DFT results

crystal; space group; method; remark; volume [Å³/atom]; experiment
thallium indium aluminum bromide (TlInAl2Br8); P-1, triclinic; rev-vdW-DF2; -; 29.7; -
GeSc2Se2Te2; Imm2; GGA-PBEsol; -; 25.4; -
copper aluminum gallium oxide (Cu2AlGaO4); P-3m1, trigonal; PET-OMat-S+D3(BJ) (machine-learned potential); -; 10.5; -
molybdenum phosphide (MoP); P-6m2, hexagonal; MACE-MPA-0 (machine-learned potential); -; 14.2; volume = 14.35 Å³/atom (diffraction)
LaNiBN; P4/nmm, tetragonal; r2SCAN meta-GGA; -; 13.0; volume = 13.29 Å³/atom (diffraction)
aluminum gallium nitride (Al5GaN6); P31m, trigonal; WC; -; 10.7; -
GeTi2SnO8; R3m; GGA-PBEsol; -; 24.5; -
InAl3As3Sb; Cm, monoclinic; SevenNet-l3i5+D3(BJ) (machine-learned potential); -; 25.8; -
Be4Se3S; P-43m, cubic; GGA-PBEsol; -; 16.2; -
SnGeS2; Cm, monoclinic; SevenNet-l3i5 (machine-learned potential); doubtful: it relaxed to a cell whose proportions differ from the given one's by over 8%; 24.1; -
HfTeF2; P4/mmm; GGA-PBEsol; -; 23.0; -
PtPdSe2S2; P21/c; DFT-LDA; -; 19.8; -